Task: estimate the MS0 result for TaWN2 (P-6).
Answer: cell volume per atom 11.1 Å³ per atom

Q: What does DFT (r2SCAN) give for monoclinic ordered Cs0.5Rb0.5KAuSb (Pm) (-1.5% (001) biaxial strain)?
A: The cell volume per atom is 37.0 Å³ per atom.

Task: estimate the DFT (PBEsol) result for tetragonal beryllium cadmium telluride (Be4CdTe5) (I-4m2) (+0.8% strain applied along the [001] axis).
Answer: cell volume per atom 24.2 Å³ per atom

Q: What does DFT (PBEsol) give for tetragonal Ag2 As1 N4 P1 (I-4)?
A: The cell volume per atom is 11.7 Å³ per atom.

Task: estimate the HSE06+D3(BJ) result for trigonal ordered TaTe0.25Se1.75 (P3m1).
Answer: cell volume per atom 20.8 Å³ per atom

Q: What does DFT (r2SCAN) give for trigonal zirconium niobium aluminum carbide (ZrNbAlC) (P-3m1)?
A: The cell volume per atom is 15.9 Å³ per atom.

Task: estimate the DFT (r2SCAN) result for tetragonal intermetallic NiAg2In (I4/mmm).
Answer: cell volume per atom 16.3 Å³ per atom

Q: What does DFT (r2SCAN) give for rhombohedral ordered CGe0.6Si0.4 (R3m)?
A: The cell volume per atom is 11.5 Å³ per atom.

Task: estimate the HISS+SOC result for rhombohedral intermetallic Ba2RhPd (R3m) (+2.25% strain applied along the [1-100] axis).
Answer: cell volume per atom 38.6 Å³ per atom

Q: What does HSE06+D3(BJ) give for monoclinic Hf3 S6 Ta1 Te2 (C2/m)?
A: The cell volume per atom is 22.2 Å³ per atom.

Task: estimate the DFT (r2SCAN) result for orthorhombic intermetallic Rh3Ag (Cmmm).
Answer: cell volume per atom 14.5 Å³ per atom

Q: What does DFT (PBEsol) give for zinc-blende CdSe (F-43m)?
A: The cell volume per atom is 28.3 Å³ per atom.
Experimentally, CdSe (P63mc) has a volume of 28.05 Å³/atom (diffraction).

Task: estimate the DFT (r2SCAN) result for tetragonal intermetallic Ir8CoRu (P4/m).
Answer: cell volume per atom 13.8 Å³ per atom

Q: What does r2SCAN+SOC give for tetragonal intermetallic YSc2In3 (P4/mmm)?
A: The cell volume per atom is 23.6 Å³ per atom.

Task: estimate the SevenNet-l3i5 (machine-learned potential) result for ZnCuSi (F-43m).
Answer: cell volume per atom 15.5 Å³ per atom

Q: What does DFT (r2SCAN) give for wurtzite GaAs (P63mc)?
A: The cell volume per atom is 22.8 Å³ per atom.
In experiments on GaAs (F-43m), the volume is 22.59 Å³/atom (diffraction).